Computed values

Crystal; Space group; Case; Method; Remark; Result; experiment
Cu2 Ge1 S2 Te1; Imm2; (101)-oriented surface; DFT (r2SCAN); may be polar; surface energy 0.37 J/m²; -
LaNb3O9; P21/m; -; hybrid DFT (HSE06); -; "computed least direct gap 5.07 eV; density 4.86 g/cm³; energy above competing phases 78 meV/atom"; -
manganese indium chromium selenide (Mn2InCr3Se8); R-3m; -; r2SCAN, with HSE06's ε∞; -; static permittivity 11.7; -
ordered Ta0.75Nb0.25C; Cmmm; -; DFT (r2SCAN); -; volume 11.2 Å³ per atom; -
potassium lithium zinc oxide (KLiZnO2); C2/m; -; DFT (r2SCAN); -; "lattice thermal conductivity along a at 300 K by the Boltzmann equation in r2SCAN 3.28 W/(m K); lattice thermal conductivity along b at 300 K by the Boltzmann equation in r2SCAN 6.23 W/(m K); lattice thermal conductivity along c at 300 K by the Boltzmann equation in r2SCAN 2.84 W/(m K); free path beyond which half of the heat is carried at 300 K by the Boltzmann equation in r2SCAN 14.6 nm; mean lattice thermal conductivity with one isotope of each element at 300 K by the Boltzmann equation in r2SCAN 4.02 W/(m K); share of the heat-carrying phonons' scattering that is by four-phonon collisions at 300 K by the Boltzmann equation in r2SCAN 13.3 %"; -
Ge5 Te6; C2/c; -; DFT (r2SCAN); -; volume 31.9 Å³ per atom; -
BaCaTi2O6; Amm2; -; hybrid DFT (HSE06); without LO-TO splitting; top optical phonon 773 cm⁻¹; -
Ta2S; Pbcm; -; DFT (r2SCAN); -; volume 17.6 Å³ per atom; volume 17.35 Å³/atom (diffraction)
La1 O6 Ru1 Sr1 Zn1; F-43m; (211)-oriented surface; DFT (r2SCAN); perhaps lowered by a distortion; surface energy 1.23 J/m²; -
cesium lutetium cadmium telluride (CsLuCdTe3); Cmcm; -; DFT (r2SCAN); -; lattice thermal conductivity in its best direction at 300 K by the Boltzmann equation in r2SCAN 1.34 W/(m K); -
magnesium tin antimonide (MgSn2Sb2); Cmc21; -; the Boltzmann equation for a metal (on r2SCAN's electron-phonon coupling, with PBEsol's spin-orbit correction); -; "mean free path of electrons at 300 K in r2SCAN, with any correction for spin-orbit coupling 4.3 nm; phonon-limited resistivity at 300 K in r2SCAN, with any correction for spin-orbit coupling 199.86 μΩ cm; resistivity at 300 K of a square wire 8 nm wide in r2SCAN, with any correction for spin-orbit coupling 172.3 μΩ cm; Drude lifetime of the electrons at 300 K in r2SCAN, with any correction for spin-orbit coupling 7.5 fs; ratio of the highest to the lowest resistivity by direction in r2SCAN, with any correction for spin-orbit coupling 3.59; phonon-limited resistivity at 300 K along the best direction in r2SCAN, with any correction for spin-orbit coupling 127.95 μΩ cm"; -
As3 Ge1 Rh4; Pm; (10-1)-oriented surface; DFT (r2SCAN); -; surface energy 1.22 J/m²; -